monoclinic As1 Ga2 P1 in #8, -2% [001] uniaxial strain by DFT (PBEsol) → calculated VBM–CBM gap 0.8 eV [expt.: unstrained As1 Ga2 P1 (alloy, F-43m): band gap = 2.0 eV (300 K)]
hexagonal Br1 Cu1 in #186 by hybrid DFT (HSE06) → calculated VBM–CBM gap 2.3 eV [expt.: Br1 Cu1 (F-43m): band gap = 3.07 eV]
tetragonal Ge1 Si3 in #115, +1% isotropic strain within the (100) plane by GW (G0W0 from PBE) → calculated VBM–CBM gap 0.8 eV
trigonal Ga1 In1 Sb2 in #156, (0001) biaxial strain, ε∥ = +2%, ε⊥ = 0 by rSCAN → calculated VBM–CBM gap 0.0 eV [expt.: unstrained Ga0.5In0.5Sb (alloy, F-43m): band gap = 0.43 eV]
cubic Al1 Mn1 Ni1 Sn1 in #216 by DFT (PBEsol) → calculated VBM–CBM gap 0.0 eV
tetragonal Ag1 Cl6 Cs2 Sb1 in #139 by hybrid DFT (HSE06) → calculated VBM–CBM gap 2.1 eV
rock-salt PbTe in #225 by hybrid DFT (HSE06) → calculated VBM–CBM gap 1.1 eV [expt.: band gap = 0.3 eV (rock-salt)]
monoclinic Ba1 Ca1 Sb4 in #6, -0.8% isotropic strain within the (001) plane by DFT (r2SCAN) → calculated VBM–CBM gap 0.0 eV
CaF2 in Fm-3m, -3% biaxial strain in the (001) plane by HSE06@PBE → calculated VBM–CBM gap 9.6 eV [expt.: unstrained CaF2 (Fm-3m): band gap = 11.8 eV]
orthorhombic BeSiN2 in #33 by HSE06+D3(BJ) → calculated VBM–CBM gap 6.5 eV
trigonal In2 O3 in #164 by GW (G0W0 from PBE) → calculated VBM–CBM gap 0.9 eV [expt.: In2 O3 (bixbyite): band gap = 2.7 eV (approximate, at zone centre, ARPES)]
tetragonal Cl1 F1 Li2 in #123 by r2SCANh → calculated VBM–CBM gap 8.1 eV
InB2N3 in Fmm2 by HSE06@PBE → calculated VBM–CBM gap 3.2 eV
tetragonal Bi1 Li1 S2 in #123, +2.25% isotropic strain within the (001) plane by DFT (PBE) → calculated VBM–CBM gap 0.0 eV
zinc-blende CdS, at a pressure of 6 GPa by PBE0 → calculated VBM–CBM gap 2.8 eV [expt.: CdS (sphalerite, F-43m) at ambient pressure: band gap = 2.4 eV]
trigonal Pb13 Si3 in #156 by DFT (PBEsol) → calculated VBM–CBM gap 0.0 eV